DFT results

Calculations on In3Al4P4As3 (space group R3m) with r2SCAN+D3(BJ) yield an orientationally averaged effective hole mass (harmonic average) of 0.279 m_0.

With DFT-PBEsol, we obtain for tetragonal Co₂Si₂Zr (space group I4/mmm) a mean atomic volume of 13 A^3/atom.

Calculations on monoclinic LSO (space group P2₁/c) (-0.75% isotropic strain within the (001) plane) with DFT-PBE yield a mean atomic volume of 12 A^3/atom. When unstrained Lu2SiO5 (P21/c) is measured, the volume is 12.04 Å³/atom (diffraction).

Calculations on monoclinic ordered YScAl₀.₅In₁.₅N₄ (space group P2) (+1.5% axial strain in the [001] direction) with DFT-PBE yield a strain energy E_s of 2.356 meV atom⁻¹ and a longitudinal stress in uniaxial tension (+) or compression (−) of 3.940 GPa.